crystal	symmetry	case	method	volume [Å³ per atom]	expt.
AgHfPd	P4/nmm	-	HSEsol	17	-
CNNbZr	#51	-	r2SCAN	12	-
Se₂Si	#14	-	LDA	25	Se2Si (Ibam): volume = 28.28 Å³/atom (diffraction)
hcp Lu	-	+1% biaxial strain in the (11-20) plane	PET-OMat-S (machine-learned potential)	30	unstrained Lu (P63/mmc): volume = 29.69 Å³/atom (diffraction)